First-principles data

monoclinic HfTiS₄ (P2₁/m) was studied in r2SCAN, where its formation energy equals -1.55 eV per atom.
Within PET-MAD-S 1.6 (machine-learned potential), hexagonal Zr₇Nb₂ (P-6m2) is found to have a GH of 39.33 GPa, an E_Hill of 104.0 GPa, an elastic modulus C11 of 173.2 GPa, an elastic modulus C12 of 83.27 GPa, an elastic modulus C13 of 45.17 GPa and an elastic modulus C33 of 183.2 GPa.
orthorhombic chromium monoboride (Cmcm) (-1% strain applied along the [010] axis) was studied in r2SCAN, where its lowest optical-branch frequency at the BZ center (negative for an imaginary mode) equals 293.5 cm^-1.
Within PBEsol, HfZrO4 (P-4m2) (+2.4% uniaxial strain along [001]) is found to have a lowest optical-branch frequency at the BZ center (negative for an imaginary mode) of 79.46 cm^-1 and an ε∞ (isotropic average) of 5.313.
Within PBEsol, wurtzite zinc monoxide (P6₃mc) (under biaxial strain of +0.75% in the (0001) plane) is found to have a strain energy per atom of 0.530 meV atom⁻¹ and a mean in-plane stress σ∥ (positive = tensile) of 1.607 GPa.
Within LDA, CuPt-ordered In₂PAs (remark: doubtful) is found to have an elastic modulus C44 of 26.55 GPa, an isotropic Poisson ratio (VRH) of 0.300, a Vickers hardness predicted by an empirical model of 4.463 GPa, a vL (polycrystal) of 4.415 km/s, a polycrystalline shear wave velocity of 2.360 km/s and an elastic Debye temperature θD of 264.1 K.
Within PBE, Co2Si-type dinickel germanide (under biaxial strain of +0.75% in the (010) plane) is found to have a calculated E_gap of 0.00 eV.
Within PBE, 2H-gallium monophosphide is found to have a volume per atom of 20.9 Å^3/atom. Measurements on GaP (F-43m) find a volume of 20.24 Å³/atom (diffraction).
Within PBEsol, germanium-IV (under an applied pressure of 1 GPa) is found to have a lowest optical-branch frequency at the BZ center (negative for an imaginary mode) of 70.61 cm^-1.
Cu3Co3Ni4 (P4mm) was studied in WC, where its electronic density of states near the Fermi level (within about 0.2 eV) equals 1.000 states/eV per atom, its spin polarization near the Fermi level equals -54.93 % and its maximum atom-resolved spin moment equals 1.731 μ_B.
Within PBEsol, tetragonal strontium tin oxide (I4/mcm) (lattice parameters set to SrTiO₃ values) is found to have an average nearest-neighbor distance of 2.071 angstrom and an average Sn-site bond length (6 nearest neighbors) of 1.981 angstrom.
Nb2O2F3 (C2/c) (+3% biaxial strain in the (001) plane) was studied in PBEsol (remark: doubtful), where its electronic density of states near the Fermi level (within about 0.4 eV) equals 0.401 states/eV per atom and its strain energy per atom equals 12.54 meV atom⁻¹.
monoclinic zirconium titanate (P2/c) (+2% biaxial strain in (010), no Poisson relaxation) was studied in r2SCAN (remark: doubtful), where its hole conductivity effective mass (directional harmonic mean) equals 1.848 m_0.
monoclinic Ni₇AuIn₄ (P2/m) was studied in r2SCAN, where its electronic density of states near the Fermi level (within about 0.4 eV) equals 0.666 states/eV per atom.
CoAuAl3 (P3m1) (+2% uniaxial strain along [0001]) was studied in LDA, where its volume per atom equals 14.9 Å^3/atom.
Within LDA, monoclinic Pb₅Se₂Te₃ (C2/m) (under biaxial strain of -0.5% in the (001) plane) is found to have a strain energy per atom of 0.525 meV atom⁻¹ and a mean in-plane stress σ∥ (positive = tensile) of -0.566 GPa.
Within rVV10, rhombohedral Hf₂CH (R-3m) is found to have a formation energy of -0.63 eV per atom.
Within PBE+D3(BJ), GeSi5N8 (Pm) (+2% uniaxial strain along [100]) is found to have a calculated smallest valence-to-conduction band gap at the same k-point of 4.008 eV.
rhombohedral Nb₅CN₄ (R-3m) (under an applied pressure of 10 GPa) was studied in PBEsol, where its electronic density of states near the Fermi level (within about 0.2 eV) equals 0.419 states/eV per atom.
monoclinic Hf₂ZrTiO₈ (P2) was studied in PBEsol, where its a-axis length equals 5.550 angstrom, its lattice constant b equals 5.556 angstrom, its c equals 5.856 angstrom, its volumetric mass density equals 6.508 g/cm3, its average nearest-neighbor distance equals 2.000 angstrom and its interaxial angle β in the conventional cell equals 118.1 °.
Within r2SCAN, tetragonal Nb₂VCN₂ (I4mm) is found to have an a-axis length of 3.118 angstrom, a c of 12.97 angstrom, a volumetric mass density of 7.290 g/cm3 and an average nearest-neighbor distance of 2.114 angstrom.
delta′-niobium(III) nitride was studied in PET-OMat-S (machine-learned potential), where its bulk elastic modulus equals 324 GPa. Experimentally, NbN (hexagonal epsilon, P63/mmc) has a bulk modulus of 373 GPa (ceramic, 300 K, ultrasonic measurements).
Within PBEsol, trigonal MgZn₂S₃ (P3m1) (remark: doubtful: it includes the strain energy of another functional's geometry) is found to have a formation energy of -0.99 eV per atom.
La2MoN2O2 (P-6m2) was studied in PBE, where its formation energy equals -1.61 eV per atom.